Crystal & Symmetry & System & Functional & Remark & Result & observed \\
\hline
Ti4TaRu3Cu2(11-20) slab & R3m & film thickness 4.3 Å & HSE06 hybrid DFT & - & WF 4.16 eV & - \\
TiPd2Au4 & C2/m & point defect W(Ti), 1/4 substitution & GGA-PBEsol & - & substitution energy E_sub 2.52 eV & - \\
Sr3CoPtO6 & R-3c & - & AK13 & - & largest local spin magnetic moment μ_spin 2.615 μB & - \\
Rh2CoSb & I4/mmm & - & HSE06 hybrid DFT & - & magnetic moment 0.61 μB/atom & saturation moment per atom = 0.65 μB (tetragonal D0_22 Heusler, single crystal, 2 K, magnetometry) \\
Ga3AlN2As2 & Cm & (010) surface, 7.1 Å film & HSE06 hybrid DFT & - & IP 5.33 eV & - \\
NiCu(001) slab & C2/m & film thickness 15.4 Å & GGA-PBEsol & - & average nearest-neighbor distance 2.418 Å; slab thickness between the outermost nuclei 14.69 Å; minimum interatomic distance 2.374 Å & - \\
ScCu2AlGa2 & Cccm & - & mBEEF & doubtful: it includes the strain energy of another functional's geometry & ΔH_f -0.40 eV per atom & - \\
RuIr2Co2(10-11) slab & R-3m & film thickness 9.1 Å & GGA-PBEsol & - & magnetic moment 0.60 μB/atom & - \\
Sr2Sb(100) slab & I4/mmm & film thickness 12.4 Å & HSE06 hybrid DFT & - & calculated E_g 0.00 eV & - \\
Y8Pt3PSe4 & R-3m & point defect v(Se)[0] (site 2 of 2), 32-atom supercell, referenced to the pure elements & r²SCAN+SOC & doubtful: it includes the strain energy of another functional's geometry & E_form 4.63 eV & - \\
CoVO4(100) slab & C2/m & film thickness 11.0 Å & r2SCAN meta-GGA & - & E_vac − E_CBM 7.28 eV & - \\
Y2FeCo3(10-10) slab & P63/mmc & film thickness 13.2 Å & optPBE-vdW & - & WF 3.12 eV & - \\
MnGa2O4 & C2/m & (010) surface, 6.0 Å film & GGA-PBEsol & not the ground state & largest local spin magnetic moment μ_spin 4.191 μB & - \\
NiAgCu2 & R3m & - & r2SCAN meta-GGA & doubtful: it includes the strain energy of another functional's geometry & ΔH_f 0.16 eV per atom & - \\
Y2CuGa(110) slab & Fm-3m & film thickness 4.9 Å & r²SCAN+SOC & - & calculated E_g 0.00 eV & - \\
YbFe4Ge2 & P42/mnm & - & BEEF-vdW & 4f moments left out & electronic DOS in a window of about ±0.4 eV centered on the Fermi energy 0.935 states/eV per atom; electron spin polarization in an energy window around E_F -29.28 %; largest local spin magnetic moment μ_spin 1.251 μB & - \\
Au2In & I4/mmm & point defect Cu(Au), 1/18 substitution & r²SCAN+rVV10 & - & substitution energy E_sub 0.37 eV & - \\
CdHg2ZnS4(11-20) slab & P3m1 & film thickness 8.1 Å & r²SCAN+rVV10 & - & IP 6.07 eV & - \\
Zn2In3(100) slab & P4/mbm & film thickness 7.2 Å & r²SCAN+SOC & - & surface energy σ 0.43 J/m² & - \\
SrLaPSe & R3m & point defect v(P)[0], 28 atoms/cell & r²SCANh & - & largest local spin magnetic moment μ_spin 0.061 μB & - \\
IrNi5 & C2/m & - & GGA-PBEsol & - & electronic DOS in a window of about ±0.2 eV centered on the Fermi energy 1.745 states/eV per atom; electron spin polarization in an energy window around E_F -32.04 %; Voigt–Reuss–Hill shear modulus 108.8 GPa; aggregate Young's modulus Y (VRH) 283.9 GPa; largest local spin magnetic moment μ_spin 0.586 μB; Poisson's ratio (Voigt–Reuss–Hill average) 0.305 & - \\
Ga2SnBi2 & I4/mmm & point defect Sb(Bi), 1/10 substitution & PET-OMat-S (machine-learned potential) & - & substitution energy E_sub -0.05 eV & - \\
InAlSb2 & Cm & - & r²SCAN+D3(BJ) & doubtful: it includes the strain energy of another functional's geometry & ΔH_f 0.04 eV per atom & - \\
Ti2Sn3S6Se4 & P3m1 & point defect Se(S)[0] (site 4 of 6), 45 atoms/cell & HSE06+D3(BJ) & - & calculated widest band gap in the vicinity of the Fermi level 0.775 eV; calculated E_gap (HOMO-LUMO) 0.775 eV & - \\